First-principles data

1. rock-salt VN: DFT-PBEsol (remark: without LO-TO splitting) highest-frequency Γ mode without LO–TO splitting 392 1/cm
2. AlIn₂GaO₆ (P6̄m2, No. 187): DFT-PBE (remark: without LO-TO splitting) highest-frequency Γ mode without LO–TO splitting 693 1/cm
3. Hg2ClI (I4mm), +2% uniaxial strain along [110]: DFT (LDA) (remark: without LO-TO splitting) highest-frequency Γ mode without LO–TO splitting 245 1/cm
4. V₄CN₃ (Pmmm, No. 47): GFN1-xTB (tight binding) (remark: without LO-TO splitting) highest-frequency Γ mode without LO–TO splitting 512 1/cm
5. Al6P5As (P3m1): DFT-PBEsol (remark: without LO-TO splitting) highest-frequency Γ mode without LO–TO splitting 471 1/cm
6. 2H-SiC, -1.2% biaxial strain parallel to (101̄0): MEAM (force field) (remark: without LO-TO splitting) highest-frequency Γ mode without LO–TO splitting 1271 1/cm [observed: unstrained SiC (3-layer polytype, F-43m): highest zone-centre phonon 795 cm⁻¹ (Raman)]
7. AsSbSeTe2 (Imm2): PET-MAD-S 1.6 (machine-learned potential) (remark: without LO-TO splitting) highest-frequency Γ mode without LO–TO splitting 181 1/cm
8. cuprite (Cu₂O): DFT-PBE (remark: without LO-TO splitting) highest-frequency Γ mode without LO–TO splitting 609 1/cm [observed: highest zone-centre phonon 79 meV (Γ4- (Γ15-) mode)]
9. wurtzite AlSb (P63mc): DFT (r2SCAN) (remark: without LO-TO splitting) highest-frequency Γ mode without LO–TO splitting 325 1/cm [observed: AlSb (F-43m): highest zone-centre phonon 319 cm⁻¹ (infrared reststrahlen reflectivity)]
10. Pt3PdGeSi3 (Pm): PET-OMat-S (machine-learned potential) (remark: without LO-TO splitting) highest-frequency Γ mode without LO–TO splitting 380 1/cm
11. Ge₅HfN₈ (I4̄, No. 82): PET-MAD-S 1.6 (machine-learned potential) (remark: without LO-TO splitting) highest-frequency Γ mode without LO–TO splitting 878 1/cm
12. PbSiAs₂ (R3m, No. 160), +1.5% equibiaxial strain in (0001), other strain components zero: MACE-MPA-0+D3(BJ) (machine-learned potential) (remark: without LO-TO splitting) highest-frequency Γ mode without LO–TO splitting 373 1/cm
13. SnSi₅Ge₆ (P3m1, No. 156): SevenNet-l3i5 (machine-learned potential) (remark: without LO-TO splitting) highest-frequency Γ mode without LO–TO splitting 415 1/cm
14. SrMg (Pm3̄m, No. 221), lattice fixed to that of SrCd: SevenNet-l3i5 (machine-learned potential) (remark: without LO-TO splitting) highest-frequency Γ mode without LO–TO splitting 154 1/cm
15. SnSi₄Ge₅ (R3m, No. 160): GFN1-xTB (tight binding) (remark: without LO-TO splitting) highest-frequency Γ mode without LO–TO splitting 348 1/cm
16. ZrCoSi₂ (Pmn2₁, No. 31): PET-OMat-S (machine-learned potential) (remark: without LO-TO splitting) highest-frequency Γ mode without LO–TO splitting 419 1/cm
17. HfN (P6₃/mmc, No. 194): DFT (r2SCAN) (remark: without LO-TO splitting) highest-frequency Γ mode without LO–TO splitting 654 1/cm
18. HfV₄C₃ (P6₃/mmc, No. 194): PET-MAD-S 1.6 (machine-learned potential) (remark: without LO-TO splitting) highest-frequency Γ mode without LO–TO splitting 698 1/cm
19. Ca2Sc2CAs2 (P-6m2): PET-MAD-S 1.6 (machine-learned potential) (remark: without LO-TO splitting) highest-frequency Γ mode without LO–TO splitting 398 1/cm
20. Ta₂MoC₃ (C2/m, No. 12): PET-OMat-S (machine-learned potential) (remark: without LO-TO splitting) highest-frequency Γ mode without LO–TO splitting 690 1/cm
21. MoRu₂Al (Fm3̄m, No. 225): DFT-PBEsol (remark: without LO-TO splitting) highest-frequency Γ mode without LO–TO splitting 319 1/cm
22. Ti₃CoSi₃Ge (Pm, No. 6): PET-OMat-S (machine-learned potential) (remark: without LO-TO splitting) highest-frequency Γ mode without LO–TO splitting 447 1/cm
23. cubic perovskite BaTiO₃, +1% strain along the [110] axis, no transverse cell relaxation: PET-MAD-S 1.6 (machine-learned potential) (remark: without LO-TO splitting) highest-frequency Γ mode without LO–TO splitting 456 1/cm [observed: unstrained BaTiO3 (P4mm): highest zone-centre phonon 519 cm⁻¹ (polycrystal, Raman)]
24. matlockite-type SrFCl: DFT-PBE (remark: without LO-TO splitting) highest-frequency Γ mode without LO–TO splitting 313 1/cm